Computed values

Q: What does r²SCAN give for a (11-20)-oriented surface of rhombohedral AsHg2I in R3m (8.9-Å-thick slab)?
A: The calculated band gap is 1.54 eV.

Task: estimate the MACE-MPA-0 (machine-learned potential) result for Cl substituting for S in La4Se3S in Pm-3m (1 in 4).
Answer: substitution energy 0.83 eV

Task: estimate the GGA-PBE result for B2 ruthenium aluminide in Pm-3m.
Answer: density of states within about 0.4 eV of the Fermi level 0.726 states/eV per atom

Task: estimate the r²SCAN result for a (10-10)-oriented surface of rhombohedral C2HfTi in R-3m (3.7-Å-thick slab) (remark: doubtful: it includes the strain energy of another functional's geometry).
Answer: surface energy 3.04 J/m²

Q: What does SevenNet-0 (machine-learned potential) give for tetragonal CoCu2Ni in I-4m2?
A: The bulk modulus is 167 GPa.

Task: estimate the LDA result for the neutral indium self-interstitial in hexagonal AlInO3 in P6_3/mmc (vs. pure elements, 30 atoms/cell) (remark: doubtful: it includes the strain energy of another functional's geometry).
Answer: formation energy 6.03 eV

Task: estimate the LDA result for Zn2PBr in P3m1.
Answer: volume 22.4 Å³ per atom

Q: What does r²SCAN give for the (11-20) surface of ZnSnN2 in P3m1 (3.4 Å film)?
A: The ionization potential is 5.60 eV.

Q: What does GGA-PBEsol give for TiNi in P4/mmm?
A: The density of states within about 0.4 eV of the Fermi level is 1.341 states/eV per atom, the Drude plasma energy (mean over directions) is 6.022 eV, the Drude plasma energy (in the basal plane) is 5.936 eV, the Drude plasma energy (along c) is 6.189 eV, the resistivity times mean free path, ρλ (mean over directions) is 5.143 10⁻¹⁶ Ω m² and the resistivity times mean free path, ρλ (in the basal plane) is 5.256 10⁻¹⁶ Ω m².

Task: estimate the GGA-PBEsol result for hexagonal Co5Fe in P-6m2 (remark: doubtful).
Answer: density of states within about 0.4 eV of the Fermi level 1.042 states/eV per atom and spin polarisation near the Fermi level -45.82 %

Q: What does rev-vdW-DF2 give for a neutral Mo-on-W antisite in a sheet of WMo2S6 (36-atom cell)?
A: The electron affinity is 4.30 eV.

Task: estimate the GGA-PBEsol result for orthorhombic HZO (HfZrO4) in Pmmn.
Answer: volume 11.0 Å³ per atom

Task: estimate the GGA-PBE result for a neutral magnesium vacancy defect in a sheet of CaI6Mg2 (vs. pure elements, 27 atoms/cell) (remark: doubtful: it includes the strain energy of another functional's geometry).
Answer: formation energy 4.86 eV

Q: What does GGA-PBE give for Sn substituting for In (site 3 of 4) in In4GaAlAs6 in P3m1 (1 in 12) (remark: doubtful: it includes the strain energy of another functional's geometry)?
A: The substitution energy is 0.62 eV.

Q: What does WC give for a (001)-oriented surface of orthorhombic Mo2W in Fmmm (6.7-Å-thick slab) (remark: doubtful: it includes the strain energy of another functional's geometry)?
A: The surface energy is 3.19 J/m².

Q: What does GGA-PBEsol give for rhombohedral AlGaO3 in R-3?
A: The formation energy is -2.55 eV per atom.

Task: estimate the optB88-vdW result for a (10-10)-oriented surface of NiAs-type PtSn in P6_3/mmc (10.7-Å-thick slab).
Answer: work function 4.40 eV

Q: What does rVV10 give for a neutral germanium vacancy defect in trigonal Ge2Sc2Te5 in P-3m1 (cell size N_atoms = 36)?
A: The mean outward shift of the defect site's first shell of neighbours is -0.007 Å and the largest shift of a host atom is 0.305 Å.

Q: What does r²SCAN give for a 2D sheet of hexagonal SeTeW in P6_3mc (3-layer) (remark: doubtful)?
A: The electron affinity is 5.25 eV.

Q: What does LDA give for KCl in Pm-3m?
A: The shear modulus (Hill average) is 16.46 GPa, the Young's modulus (Hill average) is 41.72 GPa, the elastic constant C11 is 64.04 GPa, the elastic constant C12 is 12.83 GPa, the elastic constant C44 is 12.15 GPa and the highest zone-centre vibration of the computed cell is 172.9 cm⁻¹.
In the lab, KCl (Fm-3m) shows a shear modulus of 9.51 GPa (isotropic average of measured elastic constants) and a Young's modulus of 24.1 GPa.

Q: What does PBE+D3(BJ) give for monoclinic SSe3W2 in Cm?
A: The volume is 19.3 Å³ per atom.

Q: What does PBE+D3(BJ) give for hexagonal Mo2NbS8Sn in P-6m2?
A: The lattice constant a is 3.296 Å and the lattice constant c is 23.82 Å.

Q: What does GGA-PBE give for a neutral tin vacancy defect in C15b Cu4MgSn (vs. pure elements, 24 atoms/cell) (remark: doubtful: it includes the strain energy of another functional's geometry)?
A: The formation energy is 1.73 eV.

Task: estimate the GGA-PBEsol result for Ca substituting for Ba in BaSrPt2As2 in P-3m1 (1 in 4).
Answer: lattice constant a 4.252 Å, lattice constant c 9.143 Å, mean distance from the doped site to its 12 nearest neighbours 3.364 Å and change in volume per atom -1.847 %